Calculated properties

When CdZn₄Se₅ [I4̄m2] (+2.4% biaxial strain in the (001) plane, other dimensions held) is calculated with PBE, the calculated Eg^dir is 0.791 eV. In experiments on Cd0.2Zn0.8Se (alloy, zincblende, F-43m), the band gap is 2.37 eV (film, 300 K, spectroscopic ellipsometry).
We ran r²SCAN on ZrN (zirconium mononitride) [P6₃/mmc] and found that its D(E) averaged from about 0.2 eV below to about 0.2 eV above EF is 0.265 states/eV per atom.
When ZrTiSi2 [Pmn21] (-2% biaxial strain in the (010) plane) is calculated with PBE, the D(E) averaged from about 0.2 eV below to about 0.2 eV above EF is 0.320 states/eV per atom, the E_strained − E_unstrained is 11.38 meV per atom and the mean biaxial stress (tension positive) is -5.604 GPa.
When karrooite (magnesium dititanate) (+1.5% biaxial strain in the (001) plane) is calculated with GLLB-SC, the calculated Eg^dir is 4.802 eV. Measurements on unstrained MgTi2O5 (pseudobrookite, Cmcm) find a band gap of 3.4 eV.
When AlB2-type YB2 [P6/mmm] is calculated with PBEsol, the enthalpy of formation is -0.63 eV per atom.
We ran PET-OMat-S (machine-learned potential) on Sb2RuFeO6 [R3] and found that its G_VRH is 15.21 GPa, its Hill Young's modulus EH is 41.33 GPa, its single-crystal elastic constant C11 is 117.6 GPa, its single-crystal elastic constant C12 is 71.33 GPa, its single-crystal elastic constant C13 is 9.50 GPa and its single-crystal elastic constant C33 is 66.81 GPa.
We ran PET-MAD-S 1.6 (machine-learned potential) on SnPbSi₂Ge₄ [Fmm2] (-4.5% biaxial strain in the (001) plane) and found that its E_strained − E_unstrained is 33.54 meV per atom and its mean biaxial stress (tension positive) is -4.835 GPa.
We ran SevenNet-0 (machine-learned potential) on HfCoSi [F4̄3m] and found that its V/N is 16.0 Å³/atom.